Zn₂HfSnN₄ in Pc (external pressure of 4 GPa) was studied in PET-OMat-S (machine-learned potential), where its V/N equals 13.4 Å³ per atom. RbBiTe₂ in P6₃/mmc was studied in WC, where its V/N equals 38.1 Å³ per atom. Within vdW-DF-cx, ordered Hf₀.₅Zr₀.₅Se₂ in C2/m is found to have a V/N of 24.8 Å³ per atom. Al2Rh in P4/mmm was studied in RPBE, where its V/N equals 17.4 Å³ per atom. Within PBEsol, ZrNi₄Zn in F4̄3m (biaxial ε∥ = +0.8%, (110) plane) is found to have a V/N of 12.6 Å³ per atom. Within PET-MAD-S 1.6 (machine-learned potential), SnSi7C8 in Pm is found to have a V/N of 11.0 Å³ per atom. Within PET-OMat-S (machine-learned potential), PdCuSn₈ in C222 is found to have a V/N of 25.0 Å³ per atom. Measurements on InAs (F-43m) find a volume of 27.79 Å³/atom (diffraction). WZ InAs was studied in GFN1-xTB (tight binding), where its V/N equals 28.1 Å³ per atom. ZrSi2O6 in C222 (at 3 GPa) was studied in PET-OMAD-S (machine-learned potential), where its V/N equals 16.6 Å³ per atom. Within GFN1-xTB (tight binding), ordered Si₂.₅Sn₀.₅C₂ in R3m (external pressure of 3 GPa) is found to have a V/N of 12.9 Å³ per atom. Within r2SCAN, Hf₃Nb₃C₄ in P3m1 (external pressure of 5 GPa) is found to have a V/N of 13.9 Å³ per atom. Experiment gives unstrained V3Ge (Pm-3n) a volume of 13.61 Å³/atom (diffraction). Within PBEsol, A15 V₃Ge in Pm3̄n (uniaxial strain ε = +3% along [111]) is found to have a V/N of 13.2 Å³ per atom. ordered Ge₀.₇₅Si₁.₂₅C in Pm was studied in PBE, where its V/N equals 13.8 Å³ per atom. In experiments on AlRu (Pm-3m), the volume is 13.39 Å³/atom (diffraction). Within r2SCAN+SOC, B2 AlRu in Pm3̄m is found to have a V/N of 13.3 Å³ per atom. CoI₂ in C2/m was studied in rVV10 (remark: doubtful: the cell's symmetry or starting geometry may have kept it from a lower structure), where its V/N equals 28.5 Å³ per atom. Sr₃HfSn₂O₉ in P4/mmm was studied in SevenNet-0 (machine-learned potential), where its V/N equals 14.0 Å³ per atom.